Simulation summary

FePb$_2$ (space group I4/mcm)
functional: HISS
remark: doubtful; without LO-TO splitting
highest Γ-point phonon frequency: 153 cm⁻¹

B$_2$NP (space group R3m), (0001) in-plane biaxial strain of +1.5%, no out-of-plane cell relaxation
functional: DFT-PBEsol
remark: without LO-TO splitting
highest Γ-point phonon frequency: 1069 cm⁻¹

BaAuZn$_2$Ga (space group Imm2), pressure: 2 GPa
functional: MACE-MPA-0 (machine-learned potential)
remark: without LO-TO splitting
highest Γ-point phonon frequency: 157 cm⁻¹

ordered Mg$_{0.4}$Cd$_{0.4}$Hg$_{0.2}$Te (space group R3m), pressure: 4.5 GPa
functional: DFT-HSE06
remark: without LO-TO splitting
highest Γ-point phonon frequency: 303 cm⁻¹

10H-carborundum (space group P3m1), biaxial ε$_∥$ = +1%, (10$\bar{1}$0) plane
functional: DFT-PBEsol
remark: without LO-TO splitting
highest Γ-point phonon frequency: 921 cm⁻¹
observed: unstrained SiC (3-layer polytype, F-43m): highest zone-centre phonon = 795 cm⁻¹ (Raman)

ZrPdGe (space group P$\bar{6}$m2)
functional: PET-OMat-S (machine-learned potential)
remark: without LO-TO splitting
highest Γ-point phonon frequency: 231 cm⁻¹

ScNi$_5$ (space group Cmmm)
functional: MACE-MPA-0 (machine-learned potential)
remark: without LO-TO splitting
highest Γ-point phonon frequency: 256 cm⁻¹

AgNi$_2$AlO$_4$ (space group I$\bar{4}$2m), (110) in-plane biaxial strain of +2.4%, no out-of-plane cell relaxation
functional: DFT-r2SCAN
remark: doubtful: the cells may differ in a second way, such as a distortion that only some of them made, so their differences needn't come from the stated change; without LO-TO splitting
highest Γ-point phonon frequency: 697 cm⁻¹